crystal, space group, system, functional, remark, result, experiment
SnTi₂PbO₆, "P4/mmm, tetragonal", at 3 GPa, GGA-PBEsol, -, atomic volume 12 Å³/atom, -
Ti₂SnSrO₆, "P4mm, tetragonal", -, PBE+U, doubtful, hole eff. mass (directional harmonic avg.) 0.843 m₀, -
tetragonal zirconium oxide sulfide, -, +2% uniaxial strain along [110], PW91, -, hole eff. mass (directional harmonic avg.) 0.464 m₀, -
Ti₄NbZr₃Si₈, "Pmm2, orthorhombic", +1.6% biaxial strain in the (001) plane, GGA-PBEsol, -, N(E) within ~0.4 eV of EF 0.578 states/eV per atom, -
AlMn₃C, "Pm-3m, cubic", -1.6% uniaxial strain along [110], MACE-MPA-0 (machine-learned potential), -, "ΔE vs. the undeformed cell 2.227 meV/atom; σ (uniaxial, tension positive) -3.943 GPa", -
rock-salt LaSb, Fm-3m, -, GGA-PBEsol, doubtful, N(E) within ~0.2 eV of EF 0.153 states/eV per atom, -
GeSn₂N₄, "P2₁/m, monoclinic", -1% uniaxial strain along [001], AM05, doubtful, hole eff. mass (directional harmonic avg.) 5.104 m₀, -
Ru₅Nb₂Ta₃, "P4/mmm, tetragonal", -, PET-MAD-S 1.6 (machine-learned potential), doubtful: it relaxed to a cell whose proportions differ from the given one's by over 8%; without LO-TO splitting, highest phonon wavenumber at q = 0 (without LO–TO splitting) 197 cm⁻¹, -
NbN, Fm-3m, -, PET-MAD-S 1.6 (machine-learned potential), -, atomic volume 11 Å³/atom, volume 10.50 Å³/atom (diffraction)
ZrNbO₄, "P-4m2, tetragonal", -2.4% biaxial strain in the (001) plane, GGA-PBEsol, -, lattice strain Δd/d0 of the (001) planes 1.393 %, -
Rh3PtNi2Al6, P4mm, "-2.25% biaxial strain in the (001) plane, other dimensions held", r2SCAN+rVV10, -, N(E) within ~0.4 eV of EF 0.338 states/eV per atom; ΔE vs. the undeformed cell 18.22 meV/atom; mean in-plane stress σ∥ (positive = tensile) -10.68 GPa, -
defect chalcopyrite cadmium gallium telluride, "I-4, tetragonal", -, GGA-PBEsol, -, hole eff. mass (directional harmonic avg.) 0.195 m₀, -